## Ni2CuIn5 (Imm2, No. 44)
hybrid DFT (HSE06) results
volume: 20.0 Å³/atom

## Nb2O5 (P-1, No. 2), under 4 GPa pressure
rev-vdW-DF2 results
volume: 12.0 Å³/atom
expt.: Nb2O5 (C2/c) at ambient pressure: volume = 11.91 Å³/atom (diffraction)